Calculated properties

Ge (space group #63)
functional: r²SCAN
volume: 25 Å³/atom
experiment: Ge (Fd-3m): volume = 22.64 Å³/atom (298 K, diffraction)

Ti-Pd-Rh-Ga compound TiPdRhGa (space group #119)
functional: r2SCAN+SOC
formation energy: -0.8 eV/atom

Ga3N2P (space group #157)
functional: PET-OMat-S (machine-learned potential)
volume: 14 Å³/atom

ordered In0.25Ga0.75As (space group #115)
functional: PBEsol+D3(BJ)
formation energy: -0.2 eV/atom

Ag2CuSbSe4 (space group #82)
functional: HSE
calculated smallest direct gap: 0.544 eV
hole mass (harmonic mean over directions): 0.191 m_e

PbLaNaSeTe2 (space group #63)
functional: GGA-PBEsol
formation energy: -0.9 eV/atom

CdAlSbSe (space group #160), -3% biaxial strain in (0001), no Poisson relaxation
functional: optB88-vdW
remark: without LO-TO splitting
highest zone-center phonon frequency: 349 cm-1

L12 ZrAl3, in the unit cell of ZrPt3
functional: r2SCAN-L
density of states within about 0.2 eV of the Fermi level: 0.453 states/eV per atom
mean Fermi velocity: 7.155 10⁵ m/s

AlN (aluminum nitride) (space group #160), +0.8% uniaxial strain parallel to [0001]
functional: PET-OMat-S (machine-learned potential)
energy relative to the unstrained cell: 0.737 meV/atom
uniaxial stress, positive in tension: 2.884 GPa

cubic RuTe2, at 1 gigapascals
functional: HSE
calculated band gap: 0.7 eV
experiment: RuTe2 (Pa-3) at ambient pressure: band gap = 0.39 eV (single crystal, optical absorption)

Ag2ZnSnS4 (space group I-42m), -0.5% biaxial strain in the (110) plane
functional: r²SCAN
volume: 23 Å³/atom

FeB (space group Cmcm), +4.5% shear strain between [100] and [001]
functional: r²SCAN
density of states within about 0.2 eV of the Fermi level: 0.473 states/eV per atom
mean Fermi velocity: 3.847 10⁵ m/s
spin polarisation near the Fermi level: -48.16 %
largest spin moment on one atom: 2.037 μB
energy relative to the unstrained cell: 10.75 meV/atom
shear stress: 9.416 GPa
experiment: unstrained FeB (Pnma): ordered moment = 1.1 μB (for Fe, 4 K, magnetisation)